According to r²SCAN, the Si4TaTi (110) surface [#22] (film 4.1 angstroms in thickness) has a surface energy σ of 2.05 J/m^2.
At the SevenNet-0 (machine-learned potential) level, Al_Sn in Si2Sn [#119] (1 of 10 replaced) shows a substitution energy E_sub of -0.29 eV.
According to PBEsol, C_N (next to 3 In and 3 Ti) in InN3Ti2 [#164] (1 of 12 replaced) has a unit cell dimension a of 3.070 Å, a lattice parameter c of 7.698 Å, an average distance from the dopant site to its 6 nearest neighbors of 2.209 Å and a relative change in volume per atom of 0.592 %.
At the PBE level, Vac_P^{×} in HgK4P2 [#166] (supercell size: 28 atoms) shows a mean outward NN displacement Δr around the defect of -0.342 Å and a largest displacement magnitude among host-lattice atoms of 0.342 Å.
At the revPBE level, Cd2Co3N2Ni3 [#47] shows an average DOS within approximately ±0.4 eV of the Fermi level of 0.817 states/eV per atom, a spin polarization ratio near the Fermi energy of -41.64 % and a maximum local spin moment of 1.063 μ_B.
At the PBE level, the (100) surface of Si3GeSn2 [I-4m2] (8.3 Å film, hydrogen-capped) shows an ionization potential (IP) of 4.50 eV.
According to PBEsol, the (110) surface of NiPdSi [F-43m] (3.9 Å film) has a work function Φ of 5.02 eV.
At the r²SCAN level, Vac_C^{×} (site 5 of 5) in 15R-carborundum [#160] (Si-rich limit, 70-atom supercell) shows a formation energy E_f of 4.71 eV.
According to PET-MAD-S 1.6 (machine-learned potential), CuAl2SiN4 [P-6m2] has a formation energy of -0.72 eV atom⁻¹.
At the PET-OMat-S (machine-learned potential) level, α-trilithium nitride shows a volume per atom of 11.1 A^3/atom. Experiment gives it a volume of 11.36 Å³/atom (diffraction).
According to PBE0+D3(BJ), the ordered Hg0.5Zn0.5O (11-20) surface [#156] (film 3.4 angstroms in thickness) has a computed smallest direct gap of 4.348 eV.
According to PBEsol, NbO4V [#113] has a unit cell dimension a of 4.680 Å, a lattice parameter c of 5.892 Å, a ρ_calc of 5.349 g/cm3, an average nearest-neighbor distance ⟨d_NN⟩ of 1.964 Å and a closest atom–atom distance of 1.941 Å.